- niobium(IV) oxide (I4_1/amd, No. 141): GGA-PBEsol lattice constant a 3.995 Å, lattice constant c 8.695 Å, density 5.978 g/cm³, mean distance to the nearest neighbour 1.998 Å; vs measured: NbO2 (I41/a): density = 5.9 g/cm³ (single crystal, 293 K)
- Ga5As3Sb2 (Cm, No. 8), -2.25% biaxial strain in the (001) plane: GGA-PBE lattice constant a 13.61 Å, lattice constant b 4.113 Å, lattice constant c 10.33 Å, density 5.317 g/cm³, mean distance to the nearest neighbour 2.513 Å, shortest distance from As to its first shell of neighbours 2.475 Å
- NaSn2As2 (R-3m, No. 166), at 1 GPa: GGA-PBEsol lattice constant a 3.981 Å, lattice constant c 27.13 Å, density 5.488 g/cm³, mean distance to the nearest neighbour 2.747 Å, shortest distance from Na to its first shell of neighbours 3.033 Å, longest distance from Na to its first shell of neighbours 3.033 Å; vs measured: NaSn2As2 (rhombohedral layered Zintl phase, R-3m) at ambient pressure: a = 4, c = 27.562 Å (hexagonal setting, powder XRD)
- WPBr, free-standing 2D crystal: GGA-PBEsol lattice constant a 3.203 Å, mean distance to the nearest neighbour 2.500 Å, height between the outermost atoms 3.436 Å
- BaAl2ZrO6 (P2_1/m, No. 11): GGA-PBEsol lattice constant a 5.309 Å, lattice constant b 9.688 Å, lattice constant c 5.391 Å, density 4.534 g/cm³, mean distance to the nearest neighbour 1.871 Å, β of the conventional cell 90.40 °
- Sn2SSe (Pmn2_1, No. 31), +2% biaxial strain in the (010) plane: rev-vdW-DF2 lattice constant a 4.193 Å, lattice constant b 11.40 Å, lattice constant c 4.503 Å, density 5.377 g/cm³, mean distance to the nearest neighbour 2.711 Å, shortest distance from Sn to its first shell of neighbours 2.639 Å
- 2H-SiC (P63mc): GGA-PBE lattice constant a 3.090 Å, lattice constant c 5.072 Å, density 3.175 g/cm³, mean distance to the nearest neighbour 1.892 Å; vs measured: a = 3.081, c = 5.039 Å (α, wurtzite), density = 3.2 g/cm³ (2H wurtzite, single crystal, X-ray density, X-ray diffraction)
- ScZnTlC2 (P-4m2, No. 115): GGA-PBE lattice constant a 3.938 Å, lattice constant c 5.596 Å, density 6.481 g/cm³, mean distance to the nearest neighbour 2.305 Å, shortest distance from Sc to its first shell of neighbours 2.218 Å, longest distance from Sc to its first shell of neighbours 2.218 Å